Computed values

With DFT (r2SCAN), we obtain for a (100)-oriented surface of ordered Zr0.25Hf0.75O2 [Cmmm] (film thickness 10.3 Å) a γ_surf of 1.33 J m⁻².
Calculations on AlGa5P6 [Cm] with SevenNet-0 (machine-learned potential) yield a V/N of 20.9 A^3/atom.
Calculations on a (100)-oriented surface of TiNiGe2 [Pmn21] (film thickness 3.9 Å) with DFT-PBEsol yield an electron work function of 4.54 eV.
Calculations on a (001)-oriented surface of HfNb2CN2 [Immm] (film thickness 4.7 Å) with DFT-PBE yield a theoretical E_gap of 0.00 eV.
Calculations on a (0001)-oriented slab of cobalt metal (Co) (thickness ≈ 14 Å, Ir substituted for the outermost Co) with DFT-PBE yield an electron work function of 5.41 eV.
Calculations on TaZrTe3S [Pm] with PBE+D3(BJ) yield a V/N of 25.3 A^3/atom.
Calculations on a (11-20)-oriented surface of hexagonal molybdenum monophosphide (film thickness 9.6 Å) with rev-vdW-DF2 (remark: doubtful: it includes the strain energy of another functional's geometry) yield a γ_surf of 2.74 J m⁻².
With PBEsol+D3(BJ), we obtain for a neutral C vacancy (next to 4 Ge) in ordered Si0.5Ge0.5C [P-4m2] (32-atom supercell, elemental reference states) (remark: doubtful: it includes the strain energy of another functional's geometry) a ΔE_f of 2.26 eV.
With DFT-PBE, we obtain for Mg3Zn2CdS3Se3 [Cm] a theoretical E_gap of 1.65 eV.
With PBE0@PBE, we obtain for a sheet of Sb2Te3 [Pnma] (2 layers) a theoretical E_gap of 1.43 eV. Experiment gives Sb2Te3 (phase not stated) a band gap of 0.3 eV (approximate value, p-type).
Calculations on Al3Nb3N8 [Pm] with SevenNet-l3i5 (machine-learned potential) yield a bulk modulus K of 117 GPa.
Calculations on t-elemental selenium with PBE+D3(BJ) (remark: doubtful: it relaxed to a cell whose proportions differ from the given one's by over 8%) yield a theoretical largest energy gap near the Fermi level of 0.482 eV and a theoretical energy gap between occupied and unoccupied states of 0.482 eV. Measurements on it find a band gap of 1.8 eV (hexagonal selenium, quoted experimental value).